Computed values

Compound; Symmetry; System; Functional; Remark; Result; expt.
beta-lithium sulfate; P2_1/c; -3% uniaxial strain along [010]; DFT-PBE; -; mean atomic volume 12.0 Å^3/atom; unstrained Li2SO4 (P21/c): volume 11.70 Å³/atom (diffraction)
Al3Rh; Pm-3m; -; MACE-MPA-0 (machine-learned potential); -; lowest zone-center optical phonon frequency (negative if imaginary) 129.2 cm-1; -
TaSc; P4/mmm; -; DFT-PBE; without LO-TO splitting; highest-frequency Γ mode without LO–TO splitting 136 cm-1; -
MnCdTe2; Pmmm; +1.2% shear strain between [010] and [100]; DFT-PBEsol; -; calculated bandgap energy 0.00 eV; unstrained MnCdTe2 (alloy, F-43m): band gap 2.2 eV (293 K, optical absorption edge)
CaTiO3 (calcium titanate); R-3; -; DFT-PBEsol; -; mean atomic volume 12.0 Å^3/atom; CaTiO3 (Pnma): volume 11.18 Å³/atom (298 K, diffraction)
WMoSe2Te2; P-6m2; +1% biaxial strain in the (0001) plane; rev-vdW-DF2; -; εzz (z normal to the (0001) plane) -0.484 %; -
TiTaB2; R-3m; -; MACE-MPA-0 (machine-learned potential); -; lowest zone-center optical phonon frequency (negative if imaginary) 205.8 cm-1; -
ZnSn3O4; P4mm; -; rev-vdW-DF2; -; ΔHf -1.36 eV/atom; -
TlO4Cl; F-43m; -; DFT-r2SCAN; -; ΔHf -0.24 eV/atom; TlO4Cl (orthorhombic, Pnma): formation enthalpy -138 kJ/mol (298 K)
ordered TiSn0.5Si0.5O4; Pmmm; -; rigid-ion Morse (force field); -; lowest zone-center optical phonon frequency (negative if imaginary) -189.2 cm-1; -
GeC (germanium carbide); P6_3/mmc; at 1.5 GPa; r2SCAN+D3(BJ); -; volumetric strain -4.620 %; -
Pb3ZnS4; R-3m; -; PBE+D3; -; mean atomic volume 23.7 Å^3/atom; -